Simulation summary

gaseous GaCl(dmp), name: chloro(3-dimethylaminopropyl)gallium by ωB97M-V//ωB97X-D3(BJ) (remark: not checked against measurements) -> IP_ad 5.53 eV
process HF + GeH$_{2}$F(GeH$_{3}$) → GeH$_{2}$F$_{2}$ + GeH$_{4}$ in the aqueous phase, 1 mol dm⁻³ in pure water, undissociated forms, no explicit solvent by LC-ωPBE-D3(BJ)/SMD//B3LYP-D4 (remark: checked against only a few measurements; the continuum hydrates HF too weakly) -> reaction Gibbs energy Δ$_{r}$G at 25 °C -36.9 kJ/mol
SiI$_{4}$* → SiI$_{3}$* + I* on the Si-terminated NiSi$_{2}$(111) surface by r²SCAN+rVV10//rev-vdW-DF2 (remark: the same calculation in rev-vdW-DF2 missed its lab check) -> transition-state energy relative to the gas-phase reactant -0.68 eV
reaction Si(CH3)(N(C(CH3)(NCH3))(CH3))* → SiN(C(CH3)(NCH3))(CH3)* + CH3* on Co(0001) by r²SCAN+rVV10//rev-vdW-DF2 (remark: not checked against measurements) -> surface reaction energy ΔE, each adsorbate in its own cell 0.26 eV
platinum adatom on graphene by transition-state theory on r²SCAN+rVV10 (remark: this method missed its lab check on barriers) -> surface-diffusion hop rate per path, lowest-barrier direction, 25 °C 2.2e+09 s⁻¹, surface-diffusion hop rate per path, lowest-barrier direction, 100 °C 8.5e+09 s⁻¹, surface-diffusion hop rate per path, lowest-barrier direction, 250 °C 4.1e+10 s⁻¹, surface-diffusion hop rate per path, lowest-barrier direction, 400 °C 9.7e+10 s⁻¹
4H-silicon carbide (P6$_{3}$mc, hexagonal), Ir$_\text{i}$ center, N↑ − N↓ equivalent to 1 μB at q = 0 and 0 μB at q = -1 by HISS -> mass-weighted displacement ΔQ between charge states 0 and -1 3.20 amu^½ Å, largest single-atom relaxation between charge states 0 and -1 0.27 Å
H$_{3}$O⁺-mediated Si–C bond hydrolysis in Si(CH$_{3}$)$_{2}$(OH)–CH$_{3}$ (low-k SiCOH cluster model) in aqueous solution, dissociative mechanism, 3 additional explicit waters, etchant concentration 1 mol/L by ωB97M-V/C-PCM//B3LYP-D4 (remark: this method missed its lab check; in ωB97M-V/SMD it lies below a neighboring minimum, so is no barrier from that side; probably too high, as the hydronium must stay beside the bond) -> Gibbs free energy of the second transition state (H transfer) relative to the separated reactants at 25 °C 109.5 kJ/mol
alpha-calcium fluoride, Ti$_\text{Ca}$ center by DFT-HSE06 (remark: a charge may not be stable; this method missed its lab check) -> lower end of the stable charge-state range -2 e
BaNb$_{4}$O$_{6}$ (P4/mmm, tetragonal), r2SCAN-optimized geometry by r²SCAN + SOC -> ballistic-limit conductance per cross-sectional area, current crossing the (001) plane 0.250 ×10¹⁵ S/m², ballistic-limit conductance per cross-sectional area, current crossing the (100) plane 0.319 ×10¹⁵ S/m², ballistic-limit conductance per cross-sectional area, current crossing the (110) plane 0.276 ×10¹⁵ S/m², ballistic-limit conductance per cross-sectional area, current crossing the (101) plane 0.323 ×10¹⁵ S/m², ballistic-limit conductance per cross-sectional area, current crossing the (111) plane 0.296 ×10¹⁵ S/m²
Si–H bond cleavage in Si(OH)F$_{2}$-H by HF$_{2}$⁻ in aqueous solution, 3 additional explicit waters, etchant concentration 1 mol/L, associative mechanism, alternative to the lowest-energy path located by DLPNO-CCSD(T)/CBS//B3LYP-D4 plus ωB97M-V/SMD solvation (remark: this method missed its lab check) -> largest free energy barrier at 25 °C measured from the reactants or any preceding minimum 67.1 kJ/mol
H-terminated Si(110) (one H per top-layer Si atom), B2H6 adsorbed, 1.25 nm² supercell by rev-vdW-DF2//r²SCAN+rVV10 (remark: not checked against measurements) -> molecular adsorption energy (negative if bound) -0.20 eV
gaseous GaH(NMe2)2, name: bis(dimethylamido)hydridogallium by PBE0-D3(BJ)//ωB97X-D3(BJ) (remark: not checked against measurements; the ion is at best metastable) -> adiabatic electron affinity 0.02 eV, vertical detachment energy of the anion 1.15 eV
a-SiO$_{2}$ (4.1 OH/nm²), O atom (in C3H9O3Si; bonded to C and Si; one of 2 alike) of the adsorbed product of the step O-H* + SiPh(OMe)3 → O-Si(OMe)3* + C6H6, 0.69 nm⁻² coverage by r²SCAN ΔSCF on r²SCAN+rVV10 geometries (remark: its lab check passed, but had no case like this; one small patch, and a learned potential made the glass; the surface is metastable, as it has a lower form; the product may have lower forms) -> O 1s binding energy (referenced to the vacuum level of the adsorbate-free surface, calibrated to one measured line) 538.18 eV, O 1s binding energy shift relative to the substrate peak -0.02 eV, initial-state O 1s chemical shift referenced to the substrate signal -0.37 eV, O 1s XPS shift due to final-state effects, measured from the substrate's own peak 0.35 eV
decomposition of the AlCl adsorbate to Al and Cl adatoms on ruthenium (0001) by rev-vdW-DF2 (remark: this method puts whole depositions too far uphill) -> surface reaction energy ΔE, each adsorbate in its own cell 0.09 eV
the aqueous equilibrium [Mo(H2O)6]³⁺ + NO3⁻ ⇌ [Mo(NO3)(H2O)5]²⁺ + H2O, ligand, in any protonation state: nitrate by ωB97M-V/SMD//B3LYP-D4 with no outer waters (remark: this method missed its lab check; the method's mean absolute error on like measurements is 8.1 log units) -> log₁₀ K$_{bind}$ (25 °C) 3.9, Δ$_{r}$G° at 25 °C -22.2 kJ/mol
gaseous Ir(EtCp)(chd), 10 Pa in 100 Pa of N2, chd: 1,3-cyclohexadiene by unimolecular rate theory on r²SCAN-D4//PBE0-D3(BJ) (remark: the same calculation in ωB97M-V missed its lab check on main-group rates; faster routes may be missing) -> log10 of an upper bound on the summed rates of all one-step unimolecular decomposition channels in s⁻¹ at 100 °C -22.4, log10 of an upper bound on the summed rates of all one-step unimolecular decomposition channels in s⁻¹ at 200 °C -13.6, log10 of an upper bound on the summed rates of all one-step unimolecular decomposition channels in s⁻¹ at 300 °C -7.8, log10 of an upper bound on the summed rates of all one-step unimolecular decomposition channels in s⁻¹ at 400 °C -3.8, temperature where the upper bound to the summed rate of one-step unimolecular decomposition pathways equals 0.01 s⁻¹ 455 °C
the reaction CHCCHCHCC* → CCCHCHCC* + H* on Mo(110) by harmonic transition-state theory on RPBE//rev-vdW-DF2 -> log10 of the rate constant of the forward reaction in s⁻¹ at 200 °C 1.5, log10 of the rate constant of the forward reaction in s⁻¹ at 300 °C 3.6, log10 of the rate constant of the forward reaction in s⁻¹ at 400 °C 5.0, log10(k$_{rev}$/s⁻¹) at 300 °C, per site at unit coverages 3.4
the gas-phase dissociation IrMeCl → IrMe + Cl by ωB97M-V//ωB97X-D3(BJ) (remark: not checked against measurements; a ground state's spin is unsure) -> bond dissociation energy (BDE) at 0 K 3.36 eV
Rh$_{2}$Sb (Pnma, orthorhombic), c > a > b by DFT-r2SCAN -> a-axis length 5.808 Å, b-axis lattice constant 4.170 Å, cell length c 7.971 Å; vs observed: a = 5.736, b = 4.181, c = 7.949 Å (diffraction, on the paper's own axes)
the aqueous reaction HF + SiH2(GeH3)2 → SiHF(GeH3)2 + H2, undissociated molecules at 1 mol/L in pure water, no explicit solvent by r²SCAN-D4/SMD//B3LYP-D4 (remark: checked against only a few measurements; the continuum hydrates HF too weakly) -> reaction Gibbs energy Δ$_{r}$G at 25 °C -81.6 kJ/mol
loss of one O atom from adsorbed CCO to the Ni(111) surface, leaving C2* and O* by r²SCAN+rVV10//rev-vdW-DF2 (remark: not checked against measurements) -> surface reaction energy ΔE, each adsorbate in its own cell 0.28 eV
an isolated pair of neutral Ne and Cu atoms, lowest electronic state found, relative to the separate atoms by scalar-relativistic MP2 (remark: not checked against measurements) -> energy relative to the separated atoms at R = 0.15 Å 9825.3 eV, energy relative to the separated atoms at R = 0.2 Å 5588.8 eV, energy relative to the separated atoms at R = 0.25 Å 3529.6 eV, energy relative to the separated atoms at R = 0.3 Å 2374.9 eV, energy relative to the separated atoms at R = 0.35 Å 1594.9 eV, energy relative to the separated atoms at R = 0.4 Å 1095.7 eV
amorphous InGaZnO4 of low density (4.75 g/cm³), Ga atom (bonded to 4 O at 1.80 to 1.94 Å), defect-free, quenched sample 3 by DFT-r2SCAN (remark: such values missed their lab check; a learned potential made the glass) -> ⁷¹Ga NMR quadrupolar coupling parameter C_Q 26.4 MHz, quadrupole asymmetry parameter η 0.22
tetragonal polymorph of ZrO$_{2}$ (P42/nmc) with titanium replacing 6.25% of the host cations, +2% biaxial strain relative to the polar phase's (111) plane, lowest-energy orientation for this phase, one Zr$_{30}$Ti$_{2}$O$_{64}$ SQS cell by DFT-PBEsol (remark: not checked against measurements) -> min(a$_{pc}$, b$_{pc}$, c$_{pc}$) 5.071 Å, intermediate edge length of the pseudocubic cell 5.093 Å, largest of the three pseudocubic cell lengths 5.231 Å
a-Si$_{2}$N$_{2}$O with mixed termination (1.7 NH$_{2}$ + 3.4 OH + 3.4 NH per nm²), inhibitor layer of (dimethylamino)trimethylsilane (bound by SiMe3(NMe2) + H* → SiC3H9* + C2H7N), 1.18 nm² supercell by ωB97M-V//r²SCAN+rVV10 (remark: r2SCAN+rVV10 missed its lab check on layers' densities and losses; one patch of a glass that a learned potential made; the slab has a lower form) -> saturation packing density, limited by available sites or by a loss of over 0.6 eV in energy gain relative to the first molecule 2.5 molecules per nm²
BN (F-43m), La on B's site, neutral, 1e20 defects/cm³ by HSE06 (partly with r²SCAN force constants) + T-matrix and Boltzmann transport (remark: the same calculation in r2SCAN missed its lab check; from a small supercell, whose images affect the defect strongly) -> lattice thermal conductivity κ$_{L}$ at room temperature for a boundary mean free path of 20 nm 53.7 W m⁻¹ K⁻¹, lattice thermal conductivity κ$_{L}$ at room temperature for a boundary mean free path of 100 nm 123 W m⁻¹ K⁻¹, lattice thermal conductivity κ$_{L}$ at room temperature for a boundary mean free path of 1000 nm 193 W m⁻¹ K⁻¹
gas-phase dissociative ionization e⁻ + BF3(NHMe2) → BF2(NHMe2) + F⁺ + 2 e⁻ by ωB97M-V//ωB97X-D3(BJ) (remark: not checked against measurements) -> thermodynamic threshold energy at 0 K 24.88 eV
Co at the Σ13 symmetric tilt grain boundary of fcc Cu with boundary plane (431) and tilt axis [$\bar{1}$11], area per solute atom of 0.98 nm² by DFT-PBEsol (remark: only its sign in r2SCAN was checked against measurements) -> solute-induced change in the work of separation per solute atom in the Rice-Wang model, solute staying where cleavage leaves it (negative = embrittling) 0.35 eV
Ge–Ge scission by F⁻ in aqueous media (germanium modeled as the Ge(GeH$_{3}$)$_{3}$–GeH$_{3}$ cluster), with 3 extra water molecules treated explicitly, 1 mol L⁻¹ etchant, direct pathway involving no adduct by PBE0-D3(BJ)/SMD//B3LYP-D4 (remark: this method missed its lab check; in ωB97M-V/SMD it lies below a neighboring minimum, so is no barrier from that side) -> G$_{rel}$ of the first TS (Ge-F forming, Ge-Ge breaking) at 25 °C, referenced to the free reactants 156.1 kJ/mol
decomposition of chemisorbed or physisorbed Al(CH$_{3}$)$_{3}$F to surface-bound Al(CH$_{3}$)$_{3}$ and F on Al/Rh-terminated RhAl(110) by optB88-vdW//rev-vdW-DF2 (remark: this method puts whole depositions too far uphill) -> surface reaction energy ΔE, each adsorbate in its own cell 0.17 eV
RuSi (ruthenium monosilicide) (Pm$\bar{3}$m, cubic), freestanding NW (wire axis ∥ [110], D = 0.48 nm), 6 atoms per unit cell, composition Ru$_{3}$Si$_{3}$, T = 300 K, transport along the wire axis by DFT-r2SCAN (remark: not checked against measurements) -> ballistic conductance at -0.2 eV relative to the Fermi level 2.55 G₀, ballistic conductance at -0.1 eV relative to the Fermi level 1.06 G₀, ballistic conductance at +0.1 eV relative to the Fermi level 1.35 G₀, ballistic conductance at +0.2 eV relative to the Fermi level 1.01 G₀
wurtzite aluminum nitride, As$_\text{N}$ center, charge state 0, defect concentration 1×10²⁰ cm⁻³, orientational average by PBEsol (partly with r²SCAN force constants) + T-matrix and Boltzmann transport (remark: the same calculation in r2SCAN missed its lab check) -> relative decrease in lattice thermal conductivity κ$_{L}$ at room temperature 62 %, excess thermal resistivity at room temperature 5.2 m K/kW